Calculated properties

compound	space group	case	method	remark	result	experiment
TaN	P6̄m2, #187	Nb replacing Ta, 1-in-18 doping, with -2.4% equibiaxial strain parallel to (0001)	PBEsol	-	lattice parameter a 2.854 Å; length of lattice vector c 2.898 Å; average distance from the impurity site to the 6 nearest atoms 2.203 Å; ΔV_atom/V_atom -0.016 %	-
2H-TaS2	P63/mmc	-	PBE+D3(BJ)	-	lattice parameter a 3.301 Å; length of lattice vector c 12.04 Å; theoretical density 7.168 g/cm³; average nearest-neighbor distance ⟨d_NN⟩ 2.467 Å; average layer-to-layer distance 6.017 Å	a = 3.314 Å (hexagonal), density 6.86 g/cm³ (hexagonal)
YInAlGaO₆	R3, #146	Zn replacing In, 1 of 4 replaced	PBEsol	-	lattice parameter a 5.256 Å; length of lattice vector c 13.26 Å; average distance from the impurity site to the 6 nearest atoms 2.153 Å; ΔV_atom/V_atom -0.915 %	-
ordered Cd₀.₂Hg₀.₈S	Imm2, #44	As replacing S (next to 2 Cd and 2 Hg), As doping level: 10%	r2SCAN	-	lattice parameter a 4.219 Å; lattice constant b 21.18 Å; length of lattice vector c 5.865 Å; average distance from the impurity site to the 4 nearest atoms 2.565 Å; ΔV_atom/V_atom 0.692 %	-
ZrNb₂CN₂	C2/m, #12	-	r2SCAN	-	lattice parameter a 5.533 Å; lattice constant b 9.500 Å; length of lattice vector c 3.199 Å	-
ordered SnS₀.₅Se₁.₅	Pm, #6	-	PBE+D3(BJ)	-	lattice parameter a 5.959 Å; lattice constant b 3.800 Å; length of lattice vector c 6.572 Å; theoretical density 5.649 g/cm³; average nearest-neighbor distance ⟨d_NN⟩ 2.667 Å; cell angle beta (conventional cell) 90.01 deg	-
YScAlN₃	P3m1, #156	S replacing N (next to 3 Sc and 3 Y), 1 of 12 replaced	PBE	-	lattice parameter a 3.241 Å; length of lattice vector c 7.921 Å; average distance from the impurity site to the 6 nearest atoms 2.475 Å; ΔV_atom/V_atom 3.918 %	-
GaBP₂	P4̄m2, #115	Cd replacing Ga, 1 of 8 replaced	PBE	-	lattice parameter a 3.493 Å; length of lattice vector c 5.267 Å; average distance from the impurity site to the 4 nearest atoms 2.442 Å; ΔV_atom/V_atom 1.034 %	-
CsRbSb2O6	Fm-3m	Ba substituting for Rb, 1 in 4	r2SCAN	-	lattice parameter a 8.200 Å; average distance from the impurity site to the 12 nearest atoms 2.840 Å; ΔV_atom/V_atom 1.349 %	-
ScIn2GaO6	R3	Mo substituting for In (site 2 of 2), 1 in 8	PBE	-	lattice parameter a 5.378 Å; length of lattice vector c 14.40 Å; average distance from the impurity site to the 6 nearest atoms 2.137 Å; ΔV_atom/V_atom -0.324 %	-
C15 HfNi₂	Fd3̄m, #227	-	PBEsol	-	lattice parameter a 6.834 Å	a = 6.906 Å (diffraction)
ordered Sc₀.₇₅In₀.₂₅N	Cmmm, #65	Al replacing In, 1 of 4 replaced	PBEsol	-	lattice parameter a 6.308 Å; lattice constant b 9.015 Å; length of lattice vector c 3.180 Å; average distance from the impurity site to the 6 nearest atoms 2.162 Å; ΔV_atom/V_atom -2.134 %	-
TiN	P6₃/mmc, #194	-	PBEsol	-	lattice parameter a 2.910 Å; length of lattice vector c 5.065 Å; theoretical density 5.532 g/cm³; average nearest-neighbor distance ⟨d_NN⟩ 2.104 Å; shortest interatomic distance 2.104 Å	TiN (cubic, Fm-3m): density 5.4 g/cm³ (293 K)
PbSi₅C₆	P3m1, #156	-	PBEsol	-	lattice parameter a 3.181 Å; length of lattice vector c 15.78 Å	-
MoVS₄	P6̄m2, #187	-	PBE+D3(BJ)	-	lattice parameter a 3.143 Å; length of lattice vector c 11.82 Å	-
Cs₂Pb₂Cl₃Br₃	Pmmm, #47	-	PBEsol	-	lattice parameter a 5.596 Å; lattice constant b 5.900 Å; length of lattice vector c 11.52 Å; theoretical density 4.481 g/cm³; average nearest-neighbor distance ⟨d_NN⟩ 3.088 Å; avg. distance from Br to its 2 NNs 2.955 Å	-
BiSb₃SeTe₅	R3m, #160	N replacing Se, 1 of 4 replaced	r2SCAN+D3(BJ)	-	lattice parameter a 4.241 Å; length of lattice vector c 60.86 Å; average distance from the impurity site to the 3 nearest atoms 2.137 Å; ΔV_atom/V_atom -1.862 %	-
MoAl₂	Cmmm, #65	-	r2SCAN	-	lattice parameter a 4.100 Å; lattice constant b 12.04 Å; length of lattice vector c 3.652 Å	-
BaAg₂S₂	P3̄m1, #164	K replacing Ba, K doping level: 25%	PBEsol	-	lattice parameter a 4.252 Å; length of lattice vector c 7.210 Å; average distance from the impurity site to the 6 nearest atoms 3.114 Å; ΔV_atom/V_atom -1.003 %	-
Bi₂FeAlO₆	R3, #146	Zn replacing Fe, 1 of 4 replaced	PBEsol	not the ground state	lattice parameter a 5.468 Å; length of lattice vector c 13.51 Å; average distance from the impurity site to the 6 nearest atoms 2.106 Å; ΔV_atom/V_atom -0.543 %	-
NaGe₂N₃	Cmc2₁, #36	-	PBE	-	lattice parameter a 9.961 Å; lattice constant b 5.850 Å; length of lattice vector c 5.190 Å; theoretical density 4.618 g/cm³; average nearest-neighbor distance ⟨d_NN⟩ 1.933 Å; shortest interatomic distance 1.815 Å	a = 9.866, b = 5.783, c = 5.122 Å (powder, time-of-flight neutron diffraction, on the paper's own axes)
SnGe₂Si₃N₈	C2, #5	Ga replacing Si (site 2 of 2), 1 of 6 replaced	r2SCAN	-	lattice parameter a 9.545 Å; lattice constant b 6.825 Å; length of lattice vector c 6.746 Å; average distance from the impurity site to the 4 nearest atoms 1.914 Å; ΔV_atom/V_atom 2.276 %	-
hexagonal GeO₂	-	-	PBEsol	-	lattice parameter a 4.980 Å; length of lattice vector c 5.717 Å	a = 4.987, c = 5.652 Å (α-quartz type, 299 K)
Mg₃Zn₄S₆Se	P1, #1	-	PBEsol	-	lattice parameter a 3.888 Å; lattice constant b 6.756 Å; length of lattice vector c 11.76 Å	-